DFT results

compound & symmetry & case & theory & remark & result & lab value \\
\hline
zinc blende ZnTe & - & (110) surface plane, 8.6-Å-thick slab & GGA-PBE & - & ionization potential 5.14 eV & ionisation energy = 5.76 eV ((110) face) \\
RhPb2 & I4/mcm, tetragonal & (101) surface plane, 11.0-Å-thick slab & GGA-PBE & doubtful: it includes the strain energy of another functional's geometry & surface energy γ 0.56 J m⁻² & - \\
CdSnTe3 & R3m & (11-20) surface, 8.9 Å film & GGA-PBE & - & ionization potential 4.79 eV & - \\
CoCuAl & I4mm, tetragonal & (100) surface plane, 7.2-Å-thick slab & GGA-PBE & - & electronic DOS in a window of about ±0.2 eV centered on the Fermi energy 0.980 states/eV per atom & - \\
WMoSe4 & - & neutral W vacancy in a sheet, 36-atom cell & GGA-PBE & - & maximum site-projected spin moment 0.000 μ_B & - \\
In2Sb6Se6Te5S & - & sheet & HSEsol & - & electron affinity (EA) 4.78 eV & - \\
InGa5Se6 & Cm, monoclinic & - & PET-OMat-S+D3(BJ) (machine-learned potential) & - & volume 25.3 Å³ per atom & - \\
La2Bi & I4/mmm, tetragonal & (100) surface plane, 9.3-Å-thick slab & AM05 & - & electronic DOS in a window of about ±0.2 eV centered on the Fermi energy 1.364 states/eV per atom & - \\
BiSbTe3 & R3m, rhombohedral & sheet, 1L & PBE+D3 & - & theoretical bandgap 0.90 eV & - \\
Ge3Si3N8 & R-3m & Sb substituting for Si (6-fold site), 1 in 6 & PET-OMat-S (machine-learned potential) & - & energy of substitution 4.35 eV & - \\
Hg2ZnS3 & Imm2, orthorhombic & - & PET-MAD-S 1.6 (machine-learned potential) & - & ΔHf -0.48 eV atom⁻¹ & - \\
GeSiO4 & I4_1md, tetragonal & (110) surface plane, 8.6-Å-thick slab & r2SCAN+rVV10 & - & electron affinity (EA) 5.03 eV & - \\
LiBiCl2Br2 & Cmmm, orthorhombic & sheet, 3L & PBE+D3(BJ) & - & electron affinity (EA) 4.11 eV & - \\
SnGe3 & P3m1 & Ga substituting for Ge (next to 4 Ge), 1 in 27 & r²SCAN & - & energy of substitution -0.26 eV & - \\
FePtNi6 & Fm-3m, cubic & Co dopant on a Fe site (Co_{Fe}), 1 in every 4 substituted & r²SCAN & - & electronic DOS in a window of about ±0.4 eV centered on the Fermi energy 0.799 states/eV per atom; near-EF spin polarization -61.08 %; total spin magnetic moment of the cell 29.55 μ_B; maximum site-projected spin moment 3.251 μ_B & - \\
ThCr2Si2-type CeIr2Si2 & - & - & GGA-PBEsol & - & ΔHf -1.06 eV atom⁻¹ & - \\
L12 Pd3Fe & Pm-3m, cubic & neutral Pd vacancy defect (Vac_{Pd}), cell size N_atoms = 32 & GGA-PBEsol & - & average outward relaxation of the first-neighbor shell around the defect -0.049 angstrom; greatest distance moved by any host atom 0.068 angstrom & - \\
HfTiN2 & C2/m, monoclinic & - & PET-OMAD-S (machine-learned potential) & - & volume 10.4 Å³ per atom & - \\
WMo & P4/mmm, tetragonal & neutral Mo vacancy defect (Vac_{Mo}), W-rich chemical potentials, 32 atoms per supercell, biaxial ε∥ = +0.75% in (001) & GGA-PBE & - & formation energy E_f 3.36 eV & - \\
In2NAs & P3m1, trigonal & (11-20) surface plane, 5.8-Å-thick slab & GGA-PBEsol & - & ionization potential 4.99 eV & - \\
ZrTiO4 & Pmn21 & (100) surface, 5.8 Å film & HSE & - & ionization potential 8.63 eV & - \\
BiAuO3 & Ama2, orthorhombic & (010) surface plane, 13.2-Å-thick slab & GGA-PBEsol & - & electron affinity (EA) 4.62 eV & - \\
TiCoNiAl & P4mm & (110) surface, 6.2 Å film & GGA-PBEsol & - & electronic DOS in a window of about ±0.2 eV centered on the Fermi energy 0.706 states/eV per atom & - \\
ZrTiS2Se2 & P-3m1, trigonal & - & PBE+D3(BJ) & doubtful & electronic DOS in a window of about ±0.4 eV centered on the Fermi energy 0.273 states/eV per atom & - \\
W3GeSi5 & Fmm2, orthorhombic & In dopant on a Si site (In_{Si}) (next to 1 Ge, 4 Si and 5 W), In doping level: 20% & optB88-vdW & - & electronic DOS in a window of about ±0.4 eV centered on the Fermi energy 0.290 states/eV per atom & - \\
AlScO3 & P3m1, trigonal & sheet, 4L & PBE+D3(BJ) & doubtful & electron work function 8.76 eV & - \\
SnO & Pmn21 & sheet, 4 layers & rVV10 & - & avg. NN distance rNN 2.166 angstrom; geometric thickness (center to center of the outermost atoms) 20.41 angstrom; mean spacing of neighbouring layers 5.906 angstrom & - \\
A7 Sb & - & neutral interstitial H (H_{i}), pure-element reservoirs, 32-atom supercell & GGA-PBE & doubtful: it includes the strain energy of another functional's geometry & formation energy E_f 1.14 eV & - \\
β-cristobalite SiO2 & I-42d, tetragonal & (110) surface plane, 12.5-Å-thick slab & PBE0@PBE & - & theoretical bandgap 6.34 eV & bulk SiO2 (quartz, P3121): band gap = 9.0 eV (approximate) \\
W2MoC3 & P-6m2 & B substituting for C (next to 6 W), 1 in 12 & r²SCAN & - & lattice parameter a 2.922 angstrom; c 8.527 angstrom; doped-site bond distance d_avg, averaged over the 6 nearest neighbours 2.220 angstrom; change in cell volume per atom 0.704 % & - \\
TiSnS4 & C2/m, monoclinic & - & optB86b-vdW & - & electronic DOS in a window of about ±0.2 eV centered on the Fermi energy 0.174 states/eV per atom & - \\
Ta4Nb4SiCN4 & C222, orthorhombic & - & MACE-MPA-0 (machine-learned potential) & - & bulk elastic modulus 260 GPa & - \\